Calculated properties

BaZrIn6 (P4/mmm), under uniaxial strain of -1% in the [001] direction by revPBE → mean atomic volume 28 Å3/atom
MAX-phase Nb2CGa by AM05 → density of states within about 0.2 eV of the Fermi energy 0.428 states/eV per atom
CaCuSe2 (P4/mmm) by DFT (PBEsol) → mean atomic volume 22 Å3/atom
KNaFeF4 (I4mm), +1% uniaxial strain along [001] by DFT (PBEsol) → strain averaged over the two transverse directions -0.274 %
In2GaP2As (P3m1) by PET-MAD-S 1.6 (machine-learned potential) → mean atomic volume 25 Å3/atom
fcc Ti by GFN1-xTB (tight binding) → relative energy vs. the P6/mmm polymorph -165.6 meV atom⁻¹
Ir3Pt (Pm-3m), fixed Ni3Pt cell by DFT (PBEsol) → average nearest-neighbor distance 2.546 Å, average of the 12 shortest interatomic distances from the Ir site 2.546 Å
Mn2P2O7 (P21/c) by RPBE (remark: not the ground state) → hole eff. mass (directional harmonic avg.) 1.616 mₑ, largest local magnetic moment (spin contribution) 4.573 μB
WN (P6_3/mmc) by DFT (PBE) → mean atomic volume 10 Å3/atom; vs expt.: WN (P-6m2): volume = 10.23 Å³/atom (diffraction)
Pb3Zr3In2N2 (P-4m2) by DFT-LDA → theoretical energy gap 0.0 eV
HfZr3O8 (Amm2), -1% biaxial strain in the (010) plane by HSE06@PBE → theoretical energy gap 6.1 eV
CoNi3Ge2Si2 (Pm), applied [001]–[010] shear of +6.75% by DFT (PBEsol) → average nearest-neighbor distance 2.278 Å, min. Co–1NN distance 2.244 Å, first-shell Co bond distance (max.) 2.853 Å
LaRu2Ge2 (I4/mmm) by DFT (PBEsol) → mean atomic volume 18 Å3/atom
ordered Ta0.5Nb0.5C (Pmma) by PET-OMat-S (machine-learned potential) (remark: without LO-TO splitting) → highest Γ-point phonon frequency 651 cm⁻¹
Al2SeS, sheet, -1.5% biaxial strain in its plane by hybrid DFT (HSE06) → theoretical Eg^dir 3.548 eV
CrGeTe3, sheet, -1.2% biaxial strain in its plane by DFT (PBE) → ionization potential (IP) 4.7 eV
ZnAl2P2I2 (R3m), at 3 GPa by rVV10 → length of lattice vector a 3.878 Å, lattice parameter c 81.28 Å, density 4.096 g cm⁻³, average nearest-neighbor distance 2.528 Å, min. Al–1NN distance 2.316 Å, first-shell Al bond distance (max.) 2.931 Å
α-AlF3 (R-3c), on the lattice of GaF3 by rSCAN → average electron effective mass 0.54 mₑ
VSnS2Se2 (P3m1) by PBE+D3(BJ) → mean atomic volume 21 Å3/atom
Ge2BiSb3Te8 (Cm), under uniaxial strain of -0.8% in the [100] direction by MACE-MPA-0 (machine-learned potential) → mean atomic volume 34 Å3/atom
Al2BN3, ultrathin sheet, in-plane εxx = εyy = -2% by DFT (PBE) (remark: without LO-TO splitting) → highest Γ-point phonon frequency 1237 cm⁻¹
A-type Y2O3 (P-3m1) by rSCAN → theoretical energy gap 4.6 eV; vs expt.: Y2O3 (Ia-3): band gap = 5.6 eV (approximate)
rock-salt CsI by PBE+D3(BJ)+SOC → average electron effective mass 0.33 mₑ; vs expt.: CsI (CsCl type, Pm-3m): electron mass = 0.42 m_e (band mass, not polaron mass)
Na2HgGeO4 (Pmm2) by DFT (PBEsol) → ΔEf -1.2 eV/atom